Simulation summary

| compound | symmetry | system | method | remark | result | experimental value |
|---|---|---|---|---|---|---|
| ZrWCB | R3m | sheared by +2.25% between the [0001] and [1-100] axes | rev-vdW-DF2 | - | computed band gap 0.00 eV | - |
| Li2TaAsO6 | R3 | - | PBE | - | computed smallest direct gap 3.006 eV | - |
| CdSnMgO3 | P4mm | at p = 2 GPa | LDA | - | computed smallest direct gap 1.368 eV | - |
| Hf2VC3 | P2/m | - | LDA (VWN) | - | density of states within about 0.4 eV of the Fermi level 0.351 states/eV per atom | - |
| PbSn3O8 | Cmmm | - | PBE | - | volume 13.1 Å³ per atom | - |
| NaLiSe | F-43m | biaxially strained by -2.25% in the (001) plane, cell otherwise fixed | PBE | - | mean distance to the nearest neighbour 2.769 Å; shortest distance from Na to its first shell of neighbours 2.769 Å; longest distance from Na to its first shell of neighbours 2.769 Å | - |
| YPb3 | Pm-3m | - | AM05 | - | computed band gap 0.00 eV | band gap 0 eV (L1_2, a metal, no gap) |
| Si3Sb4 | I-43d | - | PET-MAD-S 1.6 (machine-learned potential) | - | shear modulus (Hill average) 14.68 GPa; Young's modulus (Hill average) 38.92 GPa; elastic constant C11 43.98 GPa; elastic constant C12 33.91 GPa; elastic constant C44 28.94 GPa | - |
| TaNb4N5 | P-6m2 | +1.5% (0001) biaxial strain | PBEsol | - | lattice constant a 2.976 Å; lattice constant c 14.22 Å; density 9.476 g/cm³; mean distance to the nearest neighbour 2.228 Å; shortest distance from Nb to its first shell of neighbours 2.229 Å; longest distance from Nb to its first shell of neighbours 2.237 Å | - |
| HfNbO4 | P-4m2 | - | r2SCAN | doubtful: the average over energy may be far from the value at the Fermi level itself, and can even change the other way | density of states within about 0.2 eV of the Fermi level 0.660 states/eV per atom | - |
| Hf2ZrTiSi4 | Pm | - | r²SCAN+SOC | - | density of states within about 0.2 eV of the Fermi level 0.228 states/eV per atom | - |
| YInN2 | P4/nmm | +1.6% strain along [110], no Poisson relaxation | PBE | - | energy relative to the unstrained cell 2.511 meV/atom; uniaxial stress, positive in tension 3.694 GPa | - |
| Au | - | at p = 8 GPa | PET-OMAD-S (machine-learned potential) | - | volume 16.2 Å³ per atom | Au (Fm-3m) at ambient pressure: volume 16.88 Å³/atom (293 K, diffraction) |
| PbZnSSe | P3m1 | - | LDA | doubtful: the gap is so narrow that the bands may be inverted | electron effective mass 0.11 electron masses | - |
| PtMo2ReS8 | P3m1 | - | PBE+D3(BJ) | - | magnetic moment 0.02 μB per atom | - |
| La2ScAlO6 | P4/mmm | - | HSE06 | - | computed band gap 4.34 eV | - |
| orthorhombic tridymite (SiO2) | C2221 | - | PBE | - | electron effective mass 0.56 electron masses | SiO2 (amorphous): electron mass 0.5 m_e (film, tunnelling effective mass, thermally grown thin oxide, Fowler-Nordheim tunnelling) |
| K2HgF4 | I4/mmm | - | LDA | - | hole mass (harmonic mean over directions) 0.784 m_e | - |
| GeSi3O8 | Cmmm | -2.25% strain along [010], no Poisson relaxation | PBE | - | mean distance to the nearest neighbour 1.788 Å; shortest distance from Si to its first shell of neighbours 1.778 Å; longest distance from Si to its first shell of neighbours 1.822 Å | - |
| Zr5CN4 | R-3m | at 2 GPa | PBEsol | - | density of states within about 0.2 eV of the Fermi level 0.324 states/eV per atom | - |
| NiPd | R-3m | at 3 GPa | AM05 | - | magnetic moment 0.53 μB per atom | - |
| Sn3Pb3Si2 | P3m1 | +2% uniaxial strain along [1-100], other dimensions held | PW91 | doubtful: it includes the strain energy of another functional's geometry | energy relative to the unstrained cell 3.995 meV/atom | - |
| WC-type MoP | - | +3.6% axial strain in the [11-20] direction | PBEsol | - | volume 14.4 Å³ per atom | unstrained MoP (P-6m2): volume 14.35 Å³/atom (diffraction) |
| Ba2ZnBiSb | Ima2 | +2.4% biaxial strain in the (100) plane, other dimensions held | LDA | - | computed smallest direct gap 0.557 eV | - |